Computed values

ordered Ge0.25Si0.75C (No. 156) | r2SCAN+rVV10 | formation energy per atom: -0.15 eV/atom
BiISe (No. 150) | rev-vdW-DF2 | formation energy per atom: -0.41 eV/atom [lab value: BiISe (Pnma): formation enthalpy = -102.4 kJ/mol (powder, 298 K, EMF with an ionic-liquid electrolyte)]
Zn15Hf16RuO48 (P1) | HSE | formation energy per atom: -2.70 eV/atom
chopinite Mg3O8P2 | r²SCAN | formation energy per atom: -2.85 eV/atom [lab value: formation enthalpy = -3743.3 kJ/mol, or -2.9844 eV/atom (298 K)]
Nb2Mo2O11 (Imm2) | r2SCAN+rVV10 | formation energy per atom: -2.45 eV/atom
Bi10Se3 (No. 166) | r2SCAN+D4 | formation energy per atom: -0.15 eV/atom
CsO3Pa (No. 12) | r²SCAN | formation energy per atom: -3.25 eV/atom
BiO6Sc3 (No. 206) | r²SCAN | formation energy per atom: -3.12 eV/atom
Br6Ca3Sb2 (No. 166) | vdW-DF3-opt2 | formation energy per atom: -1.69 eV/atom
ordered Hg0.75Cd0.25S (No. 121) | r2SCAN+rVV10 | formation energy per atom: -0.34 eV/atom
PtSbSiS4Br3 (P-1) | r2SCAN+rVV10 | formation energy per atom: -0.61 eV/atom
B2N3Si (No. 174) | r²SCAN | formation energy per atom: -1.19 eV/atom